Computed values

strontium nitride chloride (Sr2NCl) (space group R-3m, No. 166)
functional: PBE+D4
volume: 23 Å3/atom
lab value: volume 22.81 Å³/atom (diffraction)

In6PtGe2O9 (space group Fm-3m), +0.5% biaxial strain in the (001) plane
functional: SevenNet-l3i5 (machine-learned potential)
strain-induced change in total energy: 0.296 meV per atom
average in-plane stress (σxx + σyy)/2 (tensile > 0): 0.637 GPa

Ti3AlN4 (space group Pm-3m)
functional: PBEsol
bulk elastic modulus: 286 GPa

BaMg2Bi2 (space group P-3m1)
functional: HSE06@PBE
calculated band-gap energy: 1.2 eV

BiSbSeTe2, freestanding sheet, +1% in-plane biaxial strain
functional: SCAN
calculated smallest valence-to-conduction band gap at the same k-point: 1.090 eV

CoCu (space group R-3m)
functional: PET-OMat-S (machine-learned potential)
Debye temperature from elastic constants: 415.2 K

Al4AsNP2 (space group R3m, No. 160)
functional: PBE
lowest optical phonon frequency at Γ (imaginary shown as negative): 70.69 1/cm

SnSi3 (space group R3m), +0.75% biaxial strain in the (0001) plane
functional: PBEsol
volume: 24 Å3/atom

N6Ti5Zr (space group C2/m, No. 12), uniaxial strain ε = +2.4% along [100]
functional: PET-OMat-S (machine-learned potential)
strain-induced change in total energy: 5.940 meV per atom
uniaxial normal stress (compression negative): 7.902 GPa

BaO6SnSrTi (space group Pmmm, No. 47), uniaxial strain ε = +0.5% along [001]
functional: PBEsol
unit cell dimension a: 4.025 Å
b-axis length: 5.662 Å
lattice parameter c: 5.720 Å
density: 6.211 g/cm^3
avg. NN distance rNN: 2.148 Å
minimum distance from Sr to its nearest neighbors: 2.822 Å

Si2GeSn (space group Pmm2), +1% uniaxial strain along [001]
functional: PET-OMAD-S (machine-learned potential)
volume: 24 Å3/atom

BeSeTeZn (space group Pmm2, No. 25), ε_biax = +1.2% in the (100) plane
functional: HSE06@PBE
calculated smallest valence-to-conduction band gap at the same k-point: 2.046 eV

Mo2N3Ta (space group P-6m2, No. 187)
functional: PET-OMat-S (machine-learned potential)
G_Hill: 163.4 GPa
Hill-averaged Young's modulus: 424.2 GPa
C11: 577.9 GPa
C12: 210.4 GPa
C13: 234.7 GPa
C33: 648.4 GPa

AlGaN5ScY2 (space group Cm, No. 8), +1.5% uniaxial deformation along [100], cell otherwise fixed
functional: GLLB-SC
calculated smallest valence-to-conduction band gap at the same k-point: 3.000 eV

Ba2ScNbO6 (space group Amm2), on the lattice of Sr2ScNbO6
functional: PBEsol
remark: doubtful
directional harmonic mean hole mass ⟨1/mh*⟩⁻¹: 1.603 m₀

BiCrCuPb2 (space group P4_2/mnm, No. 136)
functional: PBE
unit cell dimension a: 12.23 Å
lattice parameter c: 3.361 Å

LaO7ScSi2 (space group C2, No. 5), ε_biax = +1.6% in the (010) plane
functional: r2SCAN
unit cell dimension a: 7.053 Å
b-axis length: 8.661 Å
lattice parameter c: 4.750 Å
density: 4.095 g/cm^3
avg. NN distance rNN: 1.742 Å
minimum distance from O to its nearest neighbors: 1.620 Å

CuH2InO2 (space group C2, No. 5)
functional: WC
calculated band-gap energy: 0.0 eV

Al2CoNi (space group P4/mmm, No. 123)
functional: MACE-MPA-0 (machine-learned potential)
volume: 12 Å3/atom

zirconium germanate (ZrGeO4) (space group P2_1/m, No. 11), at a pressure of 6 GPa
functional: rigid-ion Morse (force field)
remark: doubtful: it relaxed to a cell whose proportions differ from the given one's by over 8%
volume: 11 Å3/atom
lab value: ZrGeO4 (I41/a) at ambient pressure: volume 10.41 Å³/atom (diffraction)

cubic calcium zirconate
functional: PBE
volume: 14 Å3/atom
lab value: volume 12.99 Å³/atom (diffraction)

V6RuGe (space group Pm-3)
functional: PBE
formation energy from the elements: -0.3 eV per atom

TiSiO4 (space group Cmmm)
functional: HSEsol
calculated band-gap energy: 2.6 eV

ordered Ni3Ga0.5Al0.5 (space group P4/mmm, No. 123), ε_biax = -1% in the (001) plane
functional: PBEsol
volume: 11 Å3/atom